At the hybrid DFT (HSE06) level, rhombohedral Rb2HgF4 (R3m) shows a V/N of 22.0 Å3/atom. At the r2SCAN+U level, orthorhombic SnVO4 (Cmmm) shows a V/N of 10.9 Å3/atom. According to DFT (r2SCAN), orthorhombic ScZrGe (Pnma) has a V/N of 20.1 Å3/atom. At the DFT (r2SCAN) level, tetragonal CsAg2F6 (I422) shows a V/N of 17.9 Å3/atom. According to DFT (r2SCAN), monoclinic MnCoSi2 (P21) has a V/N of 11.1 Å3/atom. At the r2SCAN+rVV10 level, rhombohedral ordered AsSe3S3 (R32) shows a V/N of 28.4 Å3/atom. According to DFT (r2SCAN), wolframite-type NiMoO4 (P2/c) has a V/N of 10.5 Å3/atom. At the DFT (r2SCAN) level, cubic lead(II) metasilicate (PbSiO3) (Pm-3m) shows a V/N of 10.2 Å3/atom. In experiments on PbSiO3 (P2/c), the volume is 14.79 Å³/atom (diffraction). At the r2SCAN+U level, Rb3CrO(CO3)2 (P2/m) shows a V/N of 16.7 Å3/atom. According to hybrid DFT (HSE06), cubic RbFePdF6 (F-43m) has a V/N of 15.6 Å3/atom. According to r2SCAN+U+rVV10, CoReCl6 (P312) has a V/N of 23.3 Å3/atom. At the DFT (PBE) level, orthorhombic CoNi2Be4B3 (Cmc21) shows a V/N of 8.2 Å3/atom. At the DFT (r2SCAN) level, orthorhombic Li2Y3CuGe3 (Amm2) shows a V/N of 19.8 Å3/atom. At the DFT (r2SCAN) level, tetragonal KZn4SbAs2 (P4/mmm) shows a V/N of 23.2 Å3/atom. At the DFT (PBEsol) level, YCu2ScTe4 (Cmm2) shows a V/N of 25.4 Å3/atom. According to DFT (PBE), MnFePt2 (Pmmm) has a V/N of 14.3 Å3/atom. At the DFT (PBE) level, Li8Al3Si5 (P-43m) shows a V/N of 15.1 Å3/atom. At the DFT (r2SCAN) level, tetragonal Ni2PtGe (I4/mcm) shows a V/N of 12.6 Å3/atom. According to DFT (r2SCAN), cubic SrHfF6 (Fm-3m) has a V/N of 21.6 Å3/atom. In the lab, SrHfF6 (P21/c) shows a volume of 15.94 Å³/atom (293 K, diffraction). According to DFT (PBE), Si2ON2 (Cmc21) has a V/N of 12.2 Å3/atom. In experiments on it, the volume is 11.76 Å³/atom (diffraction). According to r2SCAN+rVV10, tetragonal YPdBC (P4/nmm) has a V/N of 13.5 Å3/atom. At the r2SCAN+rVV10 level, rhombohedral KPtSi2 (R-3m) shows a V/N of 22.3 Å3/atom. According to r2SCAN+rVV10, CdCl2-type cobalt dichloride (R-3m) has a V/N of 22.3 Å3/atom. Measurements on it find a volume of 21.09 Å³/atom (diffraction). According to r2SCANh, orthorhombic AgTaS3 (Cmcm) has a V/N of 18.6 Å3/atom. Measurements on it find a volume of 18.39 Å³/atom (diffraction). At the DFT (PBE) level, cubic cesium hexafluoroniobate(V) (CsNbF6) (Fm-3m) shows a V/N of 30.7 Å3/atom. Experiment gives CsNbF6 (R-3) a volume of 18.22 Å³/atom (diffraction). According to r2SCAN+D4, Pt3Sc2S6 (C2/m) has a V/N of 19.6 Å3/atom. According to DFT (PBE), orthorhombic Cs2KInBi2 (Ibam) has a V/N of 47.7 Å3/atom. At the DFT (r2SCAN) level, CaGdB8 (Cmmm) shows a V/N of 10.3 Å3/atom. According to r2SCAN+rVV10, rhombohedral Li2Rh3In2 (R-3m) has a V/N of 15.1 Å3/atom. At the DFT (r2SCAN) level, cubic Li3LuO3 (Pm-3m) shows a V/N of 11.7 Å3/atom. According to DFT (r2SCAN), monoclinic CaGeB2O6 (C2/c) has a V/N of 8.7 Å3/atom. At the r2SCAN+U level, orthorhombic Ca2FeO4 (Pbca) shows a V/N of 12.0 Å3/atom.